BEEF-vdW, with its ensemble's spread run on pyrite-type osmium(IV) sulfide finished: heat of formation = -0.30 eV per atom; vs expt.: formation enthalpy -146.02 kJ/mol (298 K)
PBE+D3 run on CsInTe2 (space group C2/c) (remark: it relaxed far from the starting structure) finished: heat of formation = -0.70 eV per atom
HSEsol run on cubic lutetium dihydride finished: heat of formation = -0.80 eV per atom; vs expt.: formation enthalpy -208 kJ/mol
revPBE+D3 run on lanthanum magnesium titanate (space group P2_1/c) finished: heat of formation = -3.27 eV per atom
optB86b-vdW run on Ga4SnS7 (space group Pc) finished: heat of formation = -0.69 eV per atom
r2SCAN+D3 run on cubic cadmium(II) telluride finished: heat of formation = -0.53 eV per atom; vs expt.: formation enthalpy -100 kJ/mol (zincblende)
revPBE+D3 run on YNiGe3 (space group Cmmm) finished: heat of formation = -0.67 eV per atom
r2SCAN+D3 run on demicheleite-(Cl) (BiSCl) (space group Pnma) finished: heat of formation = -0.82 eV per atom; vs expt.: formation enthalpy -207.5 kJ/mol (powder, 298 K, decomposition pressure measurements)